Calculated properties

compound, space group, case, theory, result, measured
wurtzite cadmium selenide, -, -, WC, calculated band-gap energy 0.50 eV, band gap = 1.8 eV (hexagonal)
Al₂Cu, "P3̄m1, no. 164", "biaxial ε_∥ = +1.2%, (0001) plane", PBE, average volume per atom 15.0 Å3/atom, unstrained Al2Cu (I4/mcm): volume = 14.96 Å³/atom (diffraction)
GaAlS₃, "C2/m, no. 12", -, SevenNet-0 (machine-learned potential), ΔH_f -0.84 eV/atom, -
ordered Zr₀.₇₅Ti₀.₂₅O₂, "Amm2, no. 38", -, HSE06, calculated min. direct gap 4.463 eV, -
Ru6PbGe, P-6m2, -, PBE, ΔH_f 0.39 eV/atom, -
ordered Si₀.₅Ge₀.₅, "Imm2, no. 44", "biaxial ε_∥ = +2%, (001) plane", SevenNet-0 (machine-learned potential), min. optical phonon freq. at Γ (imag. as negative) 71.39 cm⁻¹, -
Ta₃Nb₄N₇, "C2/m, no. 12", -, MACE-MPA-0 (machine-learned potential), ΔH_f -0.96 eV/atom, -
SnGeSi2O8, Pm, -1% biaxial strain in the (010) plane, rigid-ion Morse (force field), average volume per atom 9.4 Å3/atom, -